First-principles data

compound, space group, case, functional, result, observed
Li2AuP, P63/mmc, -, r²SCAN+SOC, D(E) averaged from about 0.4 eV below to about 0.4 eV above EF 0.074 states/eV per atom, -
SnSeS, Imma, "(110) surface, 13.5 Å film", HSE06@PBE, calculated E_gap 1.2 eV, "SnSeS (alloy, P-3m1): band gap = 1.59 eV (nanostructure, diffuse reflectance)"